Computed values

With linear response in r2SCAN, we obtain for cubic N7Zr8 [Fm-3m, #225] a total EPC strength of 0.72.
Calculations on monoclinic IrLaNdO6Rh [P2_1, #4] with HSE06 hybrid DFT (remark: 4f levels left out) yield a computed min. direct gap of 2.18 eV.
With r2SCAN meta-GGA, we obtain for triclinic MgO7Pd3 [P-1, #2] a compression modulus of 178 GPa.
With r2SCAN meta-GGA, we obtain for tetragonal Cu3Sn [I4/mmm, #139] a net magnetization of 0.0 μ_B/atom.
Calculations on monoclinic Al3O6Sc [Cm, #8] with r2SCAN meta-GGA yield a compression modulus of 184 GPa.
Calculations on triclinic CaGeO28Si7SrTa4 [P1, #1] with r2SCAN meta-GGA yield a density of 4.35 g cm⁻³ and an E_coh of 6.62 eV/atom.
With G₀W₀@r2SCAN (with r2SCAN's spin-orbit coupling added), we obtain for trigonal Cl2Cs3F6Li2Sc [P-3m1, #164] a smallest direct bandgap in single-shot GW (G₀W₀) with spin–orbit effects of 8.74 eV and a smallest vertical gap minus band gap by single-shot GW including spin-orbit effects of 0.00 eV.
Calculations on orthorhombic BaBiCs [Pnma, #62] (temperature: 300) with Boltzmann equation in r2SCAN yield an orientationally averaged κ_lat at room temperature from r2SCAN of 0.65 W/(m K), a minimum over directions of the lattice thermal conductivity κl at room temperature from r2SCAN Boltzmann transport of 0.49 W/(m K), a r2SCAN Boltzmann-transport lattice thermal conductivity anisotropy (highest/lowest direction) at room temperature of 1.67, a mean ratio of phonon line width to phonon frequency at room temperature (DFT-BTE, r2SCAN) of 2.13 % and a wave-like tunneling fraction of the lattice thermal conductivity at room temperature from the Boltzmann transport equation with r2SCAN of 9.20 %.
Calculations on orthorhombic Ca2Hf4O13Sr3 [Cmc2_1, #36] with HSE06 hybrid DFT yield a computed min. direct gap of 5.98 eV, a density of 6.97 g cm⁻³ and a formation energy with respect to competing phases of 10 meV/atom.
With r2SCAN+rVV10, from the optical spectrum, we obtain for rhombohedral Ca2HfN2 [R-3m, #166] a conduction-electron plasma energy of 3.61 eV.
Calculations on the (2-1-13) surface of AgBiTi2O6 [R3] with r2SCAN meta-GGA yield a surface energy γ of 0.9 J/m2.
Calculations on a (114) slab of orthorhombic Al4Au4Ba3 [Immm, #71] with r2SCAN meta-GGA yield a WF of 3.0 eV.
With GW (G₀W₀@r2SCAN), we obtain for wurtzite aluminum antimonide (start: r²SCAN) a computed band gap Eg of 1.9 eV. Experiment gives AlSb (phase not stated) a band gap of 1.6 eV (indirect, approximate absorption edge, optical absorption).
Calculations on trigonal BaMgMn2O6 [P-31m, #162] with r2SCAN meta-GGA (remark: the magnetic order is undecided) yield a maximum local moment m_max of 2.55 Bohr magnetons, a μ0M of 0.52 T and an energy by which FM order is favored over the best competing order of 0.0 meV per magnetic atom.
With r2SCAN+rVV10, we obtain for the (120) surface of HfSnS3 [P21/c] a surface energy γ of 0.4 J/m2.
Calculations on hexagonal pentacopper silicide (Cu5Si) [P-62m, #189] with r2SCAN meta-GGA yield an average volume per atom of 12 Å³/atom.
With HSEsol, we obtain for triclinic Nd2O9Zr3 [P-1, #2] a density of 6.60 g cm⁻³ and a formation energy with respect to competing phases of 32 meV/atom.
Calculations on tetragonal PtSe [P4_2/mmc, #131] (temperature: 300) with Boltzmann equation in r2SCAN yield an orientationally averaged κ_lat at room temperature from r2SCAN of 37.9 W/(m K), a minimum over directions of the lattice thermal conductivity κl at room temperature from r2SCAN Boltzmann transport of 34.51 W/(m K), a r2SCAN Boltzmann-transport lattice thermal conductivity anisotropy (highest/lowest direction) at room temperature of 1.15, a mean ratio of phonon line width to phonon frequency at room temperature (DFT-BTE, r2SCAN) of 0.34 % and a wave-like tunneling fraction of the lattice thermal conductivity at room temperature from the Boltzmann transport equation with r2SCAN of 0.20 %.
With HSE06 hybrid DFT, we obtain for HfSe2S [P21/m] (carriers: both) an effective mass m* of electrons along the axis of smallest mass from the HSE06 hybrid functional of 0.08 m₀, a largest principal electron effective mass (HSE06) of 5.05 m₀, an assured electron DOS mass mde calculated with the HSE06 hybrid functional of 1.00 m₀, a HSE06 Fermi surface complexity factor for electrons of 9.2, an assured HSE06 conduction-band complexity factor of 9.2 and a minimum same-k energy spacing from the lowest conduction band to the next near the conduction band minimum in HSE06 of 0.10 eV.
With the bands' velocities (r2SCAN, with PBEsol's spin-orbit correction), we obtain for orthorhombic Lu3S4 [Cmmm, #65] (spin-orbit: if heavy) a plasma energy ħω_p (r2SCAN) of 3.98 eV.
Calculations on hexagonal potassium fluoride (KF) [P6_3/mmc, #194] with r2SCAN meta-GGA yield a computed band gap Eg of 6.5 eV. In the lab, KF (Fm-3m) shows a band gap of 11.0 eV.
With r2SCAN meta-GGA, we obtain for cubic BaO3Tc [Pm-3m, #221] a net magnetization of 0.0 μ_B/atom.
Calculations on rhombohedral Bi3LuO6 [R3, #146] (wavelength: 193) with HSE06 hybrid DFT yield a HSE06 refractive index at 193 nm of 2.63 and an optical birefringence at a wavelength of 193 nm based on the HSE06 electronic structure of 0.271.
Calculations on LaBiV2O8 [I-4] with r2SCAN meta-GGA yield a net magnetization of 0.0 μ_B/atom.
Calculations on LiMg2Be8AlN8 [C2/m] with HSE06 hybrid DFT yield an average volume per atom of 7 Å³/atom.
Calculations on a (110) slab of monoclinic lithium metavanadate (LiVO3) [P2_1/c, #14] with r2SCAN meta-GGA yield an ionisation energy of 7.8 eV.
Calculations on monoclinic AlCsFeH6 [C2/m, #12] with r2SCAN+rVV10 yield a density of 2.94 g cm⁻³, a formation energy with respect to competing phases of -13 meV/atom and an E_coh of 2.83 eV/atom.
With HSE06+D3, we obtain for rhombohedral Ga2MgTe4 [R-3m, #166] a computed band gap Eg of 0.8 eV.
With r2SCAN meta-GGA, we obtain for monoclinic Ge4Mo3N9 [Pm, #6] a density of 6.43 g cm⁻³, a formation energy with respect to competing phases of 42 meV/atom, an E_coh of 5.06 eV/atom and a Fermi-level density of states of 0.06 per eV per atom.
Calculations on monoclinic AuGa3Mg3 [C2/m, #12] with r2SCAN, from the Fermi surface yield a directionally averaged Drude plasma energy of 5.31 eV.
With r2SCAN+rVV10, we obtain for hexagonal germanium monotelluride (GeTe) [P6_3mc, #186] an average volume per atom of 28 Å³/atom. Experiment gives GeTe (Fm-3m) a volume of 26.81 Å³/atom (diffraction).
Calculations on tetragonal Cs2GeSn [I-4c2, #120] with r2SCAN meta-GGA yield a net magnetization of 0.0 μ_B/atom.